Simulation summary

AgInGa5 (P4/mmm, No. 123), +2.4% biaxial strain in the (110) plane by r²SCAN -> V/N 20.0 Å^3/atom
AgCuS (Cmcm, No. 63) by PBEsol+D3 (remark: doubtful: it relaxed to a cell whose proportions differ from the given one's by over 8%) -> V/N 16.6 Å^3/atom [observed: volume 18.00 Å³/atom (diffraction)]
Hf10PdPt (C2/m, No. 12) by PET-OMAD-S (machine-learned potential) -> V/N 20.2 Å^3/atom
Y2ScIrAl3Sn2 (Amm2, No. 38) by r2SCAN+D3(BJ) -> V/N 20.7 Å^3/atom
BaB2GeO6 (R-3, No. 148) by SCAN+rVV10 -> V/N 11.6 Å^3/atom
LuYAsSb (R3m) by HSE -> V/N 26.3 Å^3/atom
YBr3 (Pmmn, No. 59) by r²SCAN -> V/N 34.9 Å^3/atom
CaCuO2 (Cmmm, No. 65), +0.5% uniaxial strain along [001] by r²SCAN -> V/N 11.7 Å^3/atom
33R-SiC, +2.4% biaxial strain in the (10-10) plane by r²SCAN -> V/N 10.8 Å^3/atom [observed: unstrained SiC (P3m1): volume 10.33 Å³/atom (diffraction)]
B4NP2Sb (P3m1, No. 156) by GGA-PBEsol -> V/N 11.7 Å^3/atom
CrRu2 (C2/m, No. 12), +2.4% biaxial strain in the (001) plane by GGA-PBEsol -> V/N 13.1 Å^3/atom
Sr2AgSn (P2_1/m, No. 11) by r²SCAN -> V/N 33.6 Å^3/atom
LaNi (P6_3/mmc, No. 194) by MACE-MPA-0 (machine-learned potential) -> V/N 23.4 Å^3/atom
Mo2VSe2Te4 (P3m1), +1% biaxial strain in the (0001) plane by r2SCAN+rVV10 -> V/N 25.1 Å^3/atom
Ba2Y2S5 (Ima2, No. 46) by GGA-PBEsol -> V/N 29.4 Å^3/atom
Ba3SrPb2O8 (Amm2, No. 38) by MACE-MPA-0 (machine-learned potential) -> V/N 18.0 Å^3/atom